DFT results

We ran HSE06+D3(BJ) on HfTi3S8 (R-3m) and found that its theoretical Eg is 0.78 eV.
We ran HISS on Fe6InGaB (P-6) (no spin) and found that its density of states N(E) averaged over approximately EF ± 0.2 eV is 0.209 states/eV per atom.
We ran HSE06+D3 on orthorhombic Cl3OP (Pmn2_1) and found that its a-axis length is 9.663 Å, its lattice parameter b is 5.903 Å, its c-axis length is 5.228 Å, its ρ is 1.708 g/cm³ and its average nearest-neighbour interatomic distance is 1.769 Å.
When IrIn2 (Fddd) (-3% biaxial strain in the (001) plane) is calculated with GGA-PBEsol, the density of states N(E) averaged over approximately EF ± 0.4 eV is 0.510 states/eV per atom, the elastic strain energy is 27.22 meV per atom and the average of the two in-plane principal stresses (tension taken as positive) is -7.819 GPa.
When Ga4SiC4 (P63mc) is calculated with r²SCAN, the elastic stiffness c13 is 52.23 GPa, the elastic stiffness c33 is 280.2 GPa, the elastic stiffness c44 is 104.3 GPa, the polycrystalline Poisson's ratio ν (Hill average) is 0.197, the aggregate compressional wave velocity VP is 7.592 km/s and the shear sound speed (polycrystalline) is 4.665 km/s.
When monoclinic Au7V5 (C2/m) is calculated with r²SCAN, the density of states N(E) averaged over approximately EF ± 0.4 eV is 0.774 states/eV per atom, the electron spin polarization in an energy window around EF is 43.38 % and the largest local spin magnetic moment μ_spin is 2.149 μ_B.
We ran r²SCAN on monoclinic CaFeN2Sr (C2/m) (-1.5% uniaxial strain along [100]) and found that its theoretical minimum direct band gap is 1.306 eV.
We ran HSE on tetragonal Ge2NbPt2 (I4/mmm) and found that its ΔHf is -0.20 eV atom⁻¹.
We ran PBE0 on monoclinic Ge4SSe3 (Pm) and found that its theoretical Eg is 2.26 eV. In experiments on GeS0.25Se0.75 (alloy, Pnma), the band gap is 1.27 eV (nanostructure, diffuse reflectance).
We ran GGA-PBEsol on monoclinic CrRh2Te4 (C2/m) and found that its a-axis length is 12.78 Å, its lattice parameter b is 4.016 Å, its c-axis length is 6.970 Å, its ρ is 8.402 g/cm³, its average nearest-neighbour interatomic distance is 2.656 Å and its β (conventional cell) is 121.9 °.
When orthorhombic CrO3Si (Pmma) (spins parallel) is calculated with SCAN0, the net magnetic moment μ is 0.80 μ_B/atom.
When monoclinic As2Br2SSe (Pm) is calculated with rev-vdW-DF2, the electron effective mass m* is 0.26 m_0.
We ran G0W0+BSE on monoclinic C8H6S2 (P2_1/c) and found that its exciton binding energy (lowest direct state) is 0.840 eV, its energy of the lowest optically active exciton is 3.620 eV and its BSE refractive index at 589 nm is 1.981.
We ran r²SCAN on CaGa (Pnma) and found that its ΔHf is -0.53 eV atom⁻¹.
When GaB3NPAs2 (Cm) is calculated with GFN1-xTB (tight binding), the lowest q = 0 optical phonon frequency ν_opt (minus sign if imaginary) is 127.8 cm^-1.
When orthorhombic As3K2PRu4 (Amm2) is calculated with WC, the theoretical Eg is 0.00 eV.